First-principles data

bismuth scandium aluminum nitride (BiSc12Al11N24) (Pm, #6) by HSE → formation energy -1.47 eV/atom
D019 Ti3Al by r²SCAN → formation energy -0.30 eV/atom [measured: formation enthalpy -100 kJ/mol]
strontium hafnium nitride (SrHfN2) (P4/nmm, #129) by r²SCAN → formation energy -1.62 eV/atom
Y3Cu4Si4 (Immm) by r²SCAN → formation energy -0.68 eV/atom
hexagonal Gd2O3 by r²SCAN → formation energy -3.69 eV/atom [measured: Gd2O3 (C-type cubic (bixbyite), Ia-3): formation enthalpy -1830 kJ/mol, or -3.79 eV/atom (298 K)]
erbium molybdenum fluoride (ErMoF6) (Fm-3m, #225) by r²SCAN+U → formation energy -3.63 eV/atom
calcium bismuth oxide (Ca3BiO) (Pm-3m, #221), without spin polarization by r²SCAN+rVV10 → formation energy -1.74 eV/atom
C1 Cr4 O32 P8 Sn3 (Cm, #8) by r²SCAN+U → formation energy -2.13 eV/atom